Calculated properties

When ordered In0.75Ga0.25P0.75Sb0.25 (space group Amm2, No. 38) is calculated with LDA (remark: doubtful: it includes the strain energy of another functional's geometry), the formation enthalpy is -0.19 eV atom⁻¹. When a substitutional Pb impurity at the Ti site (PbTi) in CaTiF5 (space group C2/c, No. 15) (with 16.7% lead) is calculated with HSE06 (remark: doubtful), the calculated largest eigenvalue gap in the neighborhood of the Fermi level is 1.952 eV. When D4-ordered silver antimony ditelluride is calculated with r2SCAN, the volume is 28.3 Å³/atom. Measurements on AgSbTe2 (P4/mmm) find a volume of 27.91 Å³/atom (293 K, diffraction). When a neutral N interstitial defect (N_i) in La3PdAl3Si2 (space group P31m, No. 157) (27-atom supercell, referenced to the pure elements) is calculated with PBEsol, the E_f is -1.64 eV. We ran rMS-RPBEl on a neutral Mg vacancy (site 5 of 5) in Mg12InSn3 (space group P4/mmm) (32-atom cell, from the pure elements) (remark: doubtful: it includes the strain energy of another functional's geometry) and found that its E_f is 0.61 eV. We ran r2SCAN+SOC on a (101)-oriented ordered Ta0.2Nb0.8Mn surface (space group P4/mmm, No. 123) (film 8.9 angstroms in thickness) and found that its N(E) within ~0.2 eV of E_F is 0.650 states/eV per atom. We ran r2SCAN+D3(BJ) on NbSe5 (space group Cmcm, No. 63) (remark: doubtful) and found that its N(E) within ~0.4 eV of E_F is 0.366 states/eV per atom. When a substitutional Hg impurity at the Al site (HgAl) in AgAlTe2 (silver aluminium telluride) (space group I-42d, No. 122) (1 out of 8) is calculated with HSE06, the energy of substitution is 1.86 eV. We ran PBEsol on a (110)-oriented TiNiAl2 surface (space group P4/mmm, No. 123) (film 4.0 angstroms in thickness) and found that its work function φ is 4.36 eV. We ran MACE-MPA-0 (machine-learned potential) on the (110) surface of In3As2Sb (space group Cmc21) (4.3 Å film) and found that its surface energy σ is 0.36 J m-2. We ran PBEsol on the (001) surface of Ti2Ga (space group Cmcm) (4.5 Å film) and found that its N(E) within ~0.2 eV of E_F is 1.674 states/eV per atom. When a substitutional Al impurity at the In site (AlIn) (site 1 of 5) in In5GaP5As (space group Cm, No. 8) (1 out of 15) is calculated with r2SCAN+rVV10+SOC, the calculated largest eigenvalue gap in the neighborhood of the Fermi level is 0.983 eV and the calculated occupied-unoccupied gap is 0.983 eV. When CmCl3 (space group P63/m, No. 176) is calculated with optPBE-vdW (remark: doubtful: it includes the strain energy of another functional's geometry), the formation enthalpy is -2.42 eV atom⁻¹. When Nb substituting for Mo in Ti6MoFe (space group I4/mmm) (1 in 4) is calculated with HSE06, the N(E) within ~0.4 eV of E_F is 0.945 states/eV per atom. We ran HSE06 on a (100)-oriented BaRh2GeP surface (space group I4mm, No. 107) (film 4.0 angstroms in thickness) (remark: doubtful) and found that its N(E) within ~0.2 eV of E_F is 0.468 states/eV per atom. We ran PBEsol on a (010)-oriented ordered Cd0.75Zn0.25S0.5Se0.5 surface (space group Amm2, No. 38) (film 10.5 angstroms in thickness) and found that its IP is 5.04 eV.